Calculated properties

crystal  symmetry  functional  remark  result  experimental value
InSb  -  PET-OMat-S (machine-learned potential)  without LO-TO splitting  top zone-centre optical mode 161 1/cm  highest zone-centre phonon 179.6 cm⁻¹ (zincblende, 300 K, polarized micro-Raman)
B2 RuAl  Pm-3m  GGA-PBE  -  single-crystal elastic constant C44 124.3 GPa; Poisson's ratio (Voigt–Reuss–Hill average) 0.277; v$_L$ (polycrystal) 6.634 km s⁻¹; transverse elastic wave velocity in the polycrystal 3.683 km s⁻¹; Debye temperature from elastic wave velocities 512.1 K  Poisson's ratio 0.28 (polycrystal, experimental column of Table 8)